1. alpha-BeSO₄, uniaxial strain ∥ [110]: -2%: MACE-MPA-0 (machine-learned potential) E(ε) − E(0) 0.764 meV/atom, tension-positive uniaxial stress -0.953 GPa
2. 2H-WSe₂ [#194], -2.25% equibiaxial strain in (0001), other strain components zero: PET-MAD-S 1.6+D3(BJ) (machine-learned potential) (remark: without LO-TO splitting) highest optical phonon frequency at Γ 319 cm^-1; vs observed: unstrained WSe2 (P63/mmc): highest zone-centre phonon = 310 cm⁻¹ (resonant Raman scattering)
3. HInO₂ [#31], uniaxial strain ∥ [001]: +1.5%: PET-OMat-S (machine-learned potential) E(ε) − E(0) 1.060 meV/atom, tension-positive uniaxial stress 2.222 GPa
4. VO₂ [#141]: DFT-PBE DOS within ~0.2 eV of EF 0.671 states/eV per atom, degree of spin polarisation around EF 99.00 %, highest spin magnetic moment among all atomic sites 1.081 μ_B
5. hexagonal BN, uniaxial strain ∥ [112̄0]: -1.2%: rev-vdW-DF2 E(ε) − E(0) 3.479 meV/atom, tension-positive uniaxial stress -10.29 GPa
6. ordered MgS₀.₈Se₀.₂ [#139]: DFT (LDA) elastic-constant Debye temperature TD 535.5 K
7. CdZnSi₂O₆ [#146], uniaxial strain ∥ [11̄00]: +3%: DFT (r2SCAN) calculated smallest valence-to-conduction band gap at the same k-point 3.764 eV
8. TaNbC2 [C2/m]: DFT-PBEsol DOS within ~0.4 eV of EF 0.338 states/eV per atom
9. cubic BaTiO3 [Pm-3m], +1.5% biaxial strain in the (001) plane, other dimensions held: DFT-PBEsol CBM effective mass 0.58 m_e; vs observed: BaTiO3 (P4mm): electron mass = 6.5 m_e (n-type)
10. wurtzite AlP [#186], uniaxial strain ∥ [112̄0]: +1%: DFT-PBEsol calculated band gap Eg 1.7 eV; vs observed: unstrained AlP (F-43m): band gap = 2.45 eV (300 K, indirect absorption edge)
11. SrRu2As2 [I4/mmm], -1% uniaxial strain along [100]: DFT (LDA) volume per atom 19 Å^3/atom
12. RuSe₂ [#58]: PET-MAD-S 1.6 (machine-learned potential) volume per atom 18 Å^3/atom; vs observed: RuSe2 (Pa-3): volume = 17.42 Å³/atom (diffraction)